Calculated properties

Compound	Space group	Case	experiment	Method	Remark	Result
Ag2Hg7P8Br6	C2/m	Pd substituting for Ag, 1 in 4	-	DFT-r2SCAN	-	lattice constant a 12.87 Å; lattice constant b 11.03 Å; lattice constant c 8.172 Å; mean distance from the doped site to its 2 nearest neighbours 2.402 Å; change in volume per atom -0.313 %
Ti<sub>2</sub>Ir	I4/mmm	-	-	DFT-r2SCAN	-	lattice constant a 3.066 Å; lattice constant c 9.763 Å; density 10.42 g/cm³; mean distance to the nearest neighbour 2.684 Å; shortest distance between two atoms 2.684 Å
C40 tantalum disilicide	P6<sub>4</sub>22	-	a = 4.783 Å (CrSi2 type), density = 9.2 g/cm³	DFT-r2SCAN	-	lattice constant a 4.779 Å; lattice constant c 6.555 Å; density 9.110 g/cm³; mean distance to the nearest neighbour 2.566 Å; mean distance from Si to its 14 nearest neighbours 2.844 Å
Mg<sub>2</sub>Y	I4<sub>1</sub>/amd	-	-	DFT-r2SCAN	-	lattice constant a 4.784 Å; lattice constant c 27.53 Å
A15 triniobium aluminide	-	Lu incorporated on the Nb sublattice, dopant: Lu, 4.17%	-	DFT-r2SCAN	-	lattice constant a 5.211 Å; mean distance from the doped site to its 14 nearest neighbours 3.100 Å; change in volume per atom 1.537 %
Tl<sub>2</sub>In<sub>2</sub>ZrTe<sub>4</sub>	P-1	-	-	DFT-r2SCAN	-	lattice constant a 4.316 Å; lattice constant b 7.642 Å; lattice constant c 9.907 Å; density 6.783 g/cm³; mean distance to the nearest neighbour 3.028 Å; mean distance from Tl to its 4 nearest neighbours 3.340 Å
SrMg<sub>5</sub>Zn<sub>2</sub>	Immm	-	-	DFT-r2SCAN	-	lattice constant a 4.107 Å; lattice constant b 8.428 Å; lattice constant c 10.93 Å
Ga<sub>5</sub>AlAs<sub>5</sub>Sb	Pm	-	-	DFT-r2SCAN	-	lattice constant a 7.038 Å; lattice constant b 4.066 Å; lattice constant c 9.953 Å
rhombohedral BiAlO<sub>3</sub>	R3c	-	a = 5.375, c = 13.391 Å (powder)	DFT-PBEsol	-	lattice constant a 5.363 Å; lattice constant c 13.26 Å
GST-124	R3m	-	-	r2SCAN+rVV10	-	lattice constant a 4.223 Å; lattice constant c 42.87 Å
ZrTi<sub>4</sub>NbN<sub>6</sub>	P2/m	-	-	DFT-r2SCAN	-	lattice constant a 4.342 Å; lattice constant b 4.343 Å; lattice constant c 6.866 Å
La<sub>2</sub>ScRh<sub>4</sub>P<sub>3</sub>	P-4m2	As incorporated on the P sublattice (8-fold site), sublattice concentration 1/12	-	DFT-r2SCAN	-	lattice constant a 4.039 Å; lattice constant c 10.90 Å; mean distance from the doped site to its 8 nearest neighbours 2.780 Å; change in volume per atom 0.556 %
SnGe<sub>3</sub>Si<sub>2</sub>N<sub>8</sub>	R-3m	-	-	DFT-r2SCAN	-	lattice constant a 5.788 Å; lattice constant c 14.29 Å
VRhSb	F-43m	-	-	DFT-r2SCAN	-	lattice constant a 6.046 Å
SrPd6In6	C2/m	-	-	DFT-r2SCAN	-	lattice constant a 11.29 Å; lattice constant b 9.154 Å; lattice constant c 5.649 Å
MoIr3	P63/mmc	-	a = 5.487, c = 4.385 Å (MgCd3 type)	DFT-r2SCAN	-	lattice constant a 5.503 Å; lattice constant c 4.386 Å
Sr2ZrMnO6	Fm-3m	-	a = 7.84 Å (double perovskite)	DFT-HSE06	not the ground state	lattice constant a 7.891 Å; density 5.642 g/cm³; mean distance to the nearest neighbour 2.085 Å; mean distance from Sr to its 12 nearest neighbours 2.791 Å
dilithium peroxide	C2/m	-	-	DFT-HSE06	-	lattice constant a 5.658 Å; lattice constant b 3.469 Å; lattice constant c 3.883 Å
BeTl<sub>2</sub>GeTe<sub>4</sub>	I-42m	Bi incorporated on the Be sublattice, sublattice concentration 1/4	-	DFT-r2SCAN	-	lattice constant a 8.582 Å; lattice constant c 6.861 Å; mean distance from the doped site to its 4 nearest neighbours 2.998 Å; change in volume per atom 3.389 %
tungsten diarsenide	C2/m	Sn incorporated on the W sublattice, dopant: Sn, 16.7%	-	DFT-r2SCAN	-	lattice constant a 9.320 Å; lattice constant b 3.492 Å; lattice constant c 7.722 Å; mean distance from the doped site to its 11 nearest neighbours 2.984 Å; change in volume per atom 5.726 %
germanium(IV) selenide	I-42d	Si incorporated on the Ge sublattice, sublattice concentration 1/16	-	DFT-r2SCAN	-	lattice constant a 5.956 Å; lattice constant c 9.507 Å; mean distance from the doped site to its 4 nearest neighbours 2.286 Å; change in volume per atom -0.376 %
NbVMo<sub>2</sub>B<sub>4</sub>	Amm2	-	-	DFT-r2SCAN	-	lattice constant a 6.146 Å; lattice constant b 3.168 Å; lattice constant c 8.430 Å; density 7.668 g/cm³; mean distance to the nearest neighbour 2.065 Å; shortest distance between two atoms 1.795 Å
Nb3Mo2	I4/mmm	Ti substituting for Mo, 1 in 10	-	DFT-r2SCAN	-	lattice constant a 3.233 Å; lattice constant c 16.24 Å; mean distance from the doped site to its 8 nearest neighbours 2.819 Å; change in volume per atom 0.381 %
Y<sub>4</sub>ScSe<sub>7</sub>	Cm	-	-	DFT-r2SCAN	-	lattice constant a 13.18 Å; lattice constant b 3.930 Å; lattice constant c 12.05 Å
Cs<sub>6</sub>Ca<sub>6</sub>SeI<sub>17</sub>	Cm	-	-	DFT-HSE06	-	lattice constant a 16.12 Å; lattice constant b 14.00 Å; lattice constant c 12.04 Å
indium antimony telluride	C2/m	Cl incorporated on the Te sublattice, sublattice concentration 1/10	-	DFT-PBEsol	-	lattice constant a 7.468 Å; lattice constant b 12.96 Å; lattice constant c 4.330 Å; mean distance from the doped site to its 6 nearest neighbours 3.121 Å; change in volume per atom 0.022 %
Ca<sub>2</sub>PdIn	P4/mmm	Cd incorporated on the In sublattice, sublattice concentration 1/8	-	DFT-r2SCAN	doubtful: the k-mesh, or the interpolation on it, may be too coarse	lattice constant a 3.572 Å; lattice constant c 7.767 Å; mean distance from the doped site to its 14 nearest neighbours 3.471 Å
Zr<sub>2</sub>Co<sub>2</sub>Al	Immm	-	-	DFT-r2SCAN	-	lattice constant a 4.028 Å; lattice constant b 5.231 Å; lattice constant c 7.518 Å
Y5Ge3	P63/mcm	Ca substituting for Y (8-fold site), 1 in 20	-	DFT-r2SCAN	-	lattice constant a 8.500 Å; lattice constant c 6.459 Å; mean distance from the doped site to its 8 nearest neighbours 3.142 Å; change in volume per atom 0.329 %
GaAl3As4	R3m	Pb substituting for Al (site 4 of 6), 1 in 18	-	DFT-r2SCAN	-	lattice constant a 4.037 Å; lattice constant c 79.08 Å; mean distance from the doped site to its 4 nearest neighbours 2.763 Å; change in volume per atom 1.753 %
V2TaMoS8	P-6m2	Sb substituting for S (site 4 of 4), 1 in 24	-	rVV10	-	lattice constant a 3.236 Å; lattice constant c 24.75 Å; mean distance from the doped site to its 3 nearest neighbours 3.081 Å; change in volume per atom 0.204 %
Cu<sub>3</sub>InO<sub>6</sub>	Cmmm	Ag incorporated on the Cu sublattice (4-fold site), sublattice concentration 1/9	-	DFT-r2SCAN	-	lattice constant a 6.963 Å; lattice constant b 9.732 Å; lattice constant c 3.130 Å; mean distance from the doped site to its 4 nearest neighbours 1.945 Å; change in volume per atom 1.928 %